DFT results

| formula | space group | system | method | remark | result | experimental value |
|---|---|---|---|---|---|---|
| Al3B5N8 | No. 156 | - | optB88-vdW | - | average DOS within approximately ±0.4 eV of the Fermi level 0.167 states/eV per atom | - |
| Ru3Pd2Ge2Si3 | No. 65 | - | PBE | doubtful: it includes the strain energy of another functional's geometry | ΔH_f -0.25 eV per atom | - |
| AuHO2 | - | two-dimensional (2D) nanosheet, uniaxial strain of -1.5% parallel to the shortest primitive vector | PBE0@PBE | - | computed energy gap 3.92 eV | - |
| B2 RuSi | - | under +2.4% shear between [001] and [110] | PBEsol | - | average nearest-neighbor distance 2.492 Å; smallest first-neighbour distance of silicon 2.492 Å; largest Si–ligand distance in the first coordination shell 2.549 Å | - |
| Ge2BiSb3Te4Se4 | No. 8 | - | PET-OMAD-S (machine-learned potential) | - | volume per atom 29.1 Å³ per atom | - |
| Ga3BSb4 | No. 156 | - | PBEsol | - | volume per atom 25.6 Å³ per atom | - |
| simple cubic Bi | No. 221 | under an applied pressure of 1 GPa | r²SCAN+rVV10 | - | average DOS within approximately ±0.2 eV of the Fermi level 0.516 states/eV per atom; avg. Fermi velocity v_F 18.05 10⁵ m/s | - |
| In4SbAs3 | P-43m | - | PBEsol | - | a-axis lattice constant 6.202 Å; mass density 5.609 g/cm3; average nearest-neighbor distance 2.672 Å; smallest first-neighbour distance of indium 2.658 Å; largest In–ligand distance in the first coordination shell 2.773 Å | - |
| KPbVO4 | No. 62 | - | PBE+U | - | a-axis lattice constant 7.906 Å; b-axis length 5.877 Å; c-axis lattice parameter 10.43 Å | - |
| ordered Hg0.5Zn0.5S0.5Se0.5 | No. 160 | - | Stillinger-Weber (force field) | - | volume per atom 24.0 Å³ per atom | - |
| SnSi3C2Ge2 | Pmm2 | +3% biaxial strain in the (001) plane | MACE-MPA-0 (machine-learned potential) | doubtful: it relaxed to a cell whose proportions differ from the given one's by over 8% | strain energy per atom 9.311 meV/atom; mean biaxial stress (tension positive) 2.912 GPa | - |
| In3Al3PAs5 | P3m1 | -3% biaxial strain in the (0001) plane | LDA | - | a-axis lattice constant 3.980 Å; c-axis lattice parameter 20.50 Å; mass density 4.907 g/cm3; average nearest-neighbor distance 2.450 Å; smallest first-neighbour distance of indium 2.530 Å; largest In–ligand distance in the first coordination shell 2.600 Å | - |
| ordered HgSe0.8Te0.2 | No. 119 | - | LDA | - | lowest Γ-point phonon frequency excluding acoustic modes (imaginary reported as negative) 15.87 1/cm | - |
| LaYSc2O6 | No. 164 | - | PBE | - | ΔH_f -3.48 eV per atom | - |
| Na2Cl3 | R-3c | - | WC | - | average DOS within approximately ±0.2 eV of the Fermi level 0.762 states/eV per atom | - |
| Sc5AlN6 | No. 187 | - | PBE | - | volume per atom 13.0 Å³ per atom | - |
| hexagonal H2CdO2 | - | -0.5% strain applied along the [0001] axis | PBE+D3(BJ) | - | a-axis lattice constant 3.555 Å; c-axis lattice parameter 4.560 Å; mass density 4.870 g/cm3; average nearest-neighbor distance 1.247 Å; smallest first-neighbour distance of cadmium 2.331 Å; largest Cd–ligand distance in the first coordination shell 2.331 Å | unstrained H2CdO2 (CdI2 type, P-3m1): a = 3.49, c = 4.68 Å; unstrained H2CdO2 (hexagonal, P-3m1): density = 4.79 g/cm³ |
| AlB2N2P | No. 156 | - | HSE06 | - | computed energy gap 0.84 eV | - |
| V2RuB2 | No. 128 | - | PBE | - | ΔH_f -0.62 eV per atom | - |
| NbMo7N8 | No. 156 | -1% strain applied along the [0001] axis | PBE | - | mean lateral strain ε_lat 0.324 % | - |
| SnGeS3Se | P1 | -1.5% biaxial strain in the (001) plane | SevenNet-l3i5 (machine-learned potential) | - | volume per atom 28.9 Å³ per atom | - |
| rhombohedral MoS2 | - | +2.4% strain applied along the [11-20] axis | HSE06 | - | computed min. direct gap 2.120 eV | - |
| L11 NiCu | - | - | PBE | - | mass density 8.962 g/cm3; average nearest-neighbor distance 2.514 Å; a-axis lattice constant 2.514 Å; c-axis lattice parameter 12.42 Å; mean distance d_avg of the 12 nearest atoms from the Ni site 2.521 Å | - |
| InSb | - | - | LDA | - | hardness (Vickers, empirical estimate) 3.265 GPa; polycrystalline longitudinal sound velocity 3.591 km/s; shear sound speed (polycrystalline) 1.918 km/s; θ_D from elastic constants 198.0 K | Knoop hardness = 223 kgf/mm² (zincblende, 300 K), longitudinal speed of sound = 3.8 km/s, transverse speed of sound = 1.91 km/s (293 K), Debye temperature = 202 K |
| ordered MoNbS3.5Se0.5 | No. 156 | - | PBE | doubtful: it includes the strain energy of another functional's geometry | ΔH_f -0.92 eV per atom | - |
| ZnGa4 | P4/nbm | - | AM05 | - | volume per atom 17.6 Å³ per atom | - |
| ordered HfGe0.5Si0.5O4 | No. 82 | +3% (110) biaxial strain, out-of-plane dimension fixed | HSE06@PBE | - | computed min. direct gap 6.032 eV | - |
| L12 Au3Ni | Pm-3m | at 6 GPa | PET-OMat-S (machine-learned potential) | without LO-TO splitting | ω_max(Γ) 178 1/cm | - |
| hexagonal close-packed Rh | - | - | PBE | without LO-TO splitting | ω_max(Γ) 238 1/cm | - |
| Ga3AsSb2 | No. 44 | lattice fixed to that of In3AsSb2 | HSEsol | doubtful: the step to a band edge, which was taken from another method's bands, may not hold here | computed energy gap 0.00 eV | - |
| MnCr2O4 | No. 227 | - | r2SCAN | - | volume per atom 10.7 Å³ per atom | volume = 10.72 Å³/atom (diffraction) |
| ordered In0.5Ga0.5S0.75Se0.25 | No. 156 | +1% equibiaxial strain in (0001) | PET-MAD-S 1.6+D3(BJ) (machine-learned potential) | - | strain energy per atom 1.714 meV/atom; mean biaxial stress (tension positive) 1.103 GPa | - |